Calculated properties

When tetragonal Ti₈Pd in I4/mmm is calculated with GGA-PBEsol, the computed bandgap is 0.0 eV.
When monoclinic LaBiO₂Se in P2₁/m is calculated with r²SCAN+D3(BJ) (remark: doubtful), the orientationally averaged effective hole mass (harmonic average) is 1.009 m_e.
We ran HSE on GePtO4 in I41md and found that its computed smallest valence-to-conduction band gap at the same k-point is 2.886 eV.
We ran HSE on hexagonal Zn₂Sb in P6₃/mmc and found that its electronic density of states near the Fermi level (within about 0.2 eV) is 0.374 states/eV per atom.
When wurtzite AlSb in P63mc (-2.25% biaxial strain in the (0001) plane) is calculated with r²SCAN, the lattice parameter a is 4.261 Å, the c lattice constant is 7.258 Å, the mass per unit volume is 4.329 g cm⁻³, the average nearest-neighbor distance ⟨d_NN⟩ is 2.638 Å, the min. Al–1NN distance is 2.638 Å and the longest center-to-vertex distance in the Al coordination polyhedron is 2.677 Å. Measurements on unstrained AlSb (F-43m) find a density of 4.26 g/cm³ (300 K).
When Ta5Pt in C2/m (+1.5% biaxial strain in the (100) plane) is calculated with GGA-PBEsol (remark: without LO-TO splitting), the top zone-centre optical mode is 183 cm^-1.
We ran HISS on monoclinic KMgCuS₂ in P2/c (under 4.5 GPa) (remark: without LO-TO splitting) and found that its top zone-centre optical mode is 440 cm^-1.
When orthorhombic tin dioxide in Ima2 is calculated with HSE, the volume per atom is 28 A^3/atom. Measurements on SnO2 (P42/mnm) find a volume of 11.92 Å³/atom (diffraction).
When rhombohedral CaHgAsCl in R3̄m is calculated with r²SCAN+D4 (remark: doubtful: the gap is so narrow that the bands may be inverted), the electron effective mass m* is 0.08 m_e.
We ran SCAN on tetragonal Au₂Pb₂BiSb in P4̄m2 (remark: doubtful) and found that its electronic density of states near the Fermi level (within about 0.4 eV) is 0.324 states/eV per atom.
We ran r²SCAN on ZnAlSbTe in R3m (+1% uniaxial strain along [1-100]) and found that its computed smallest valence-to-conduction band gap at the same k-point is 1.564 eV.
When InGa2P3 in P63mc is calculated with HSE, the computed bandgap is 1.7 eV.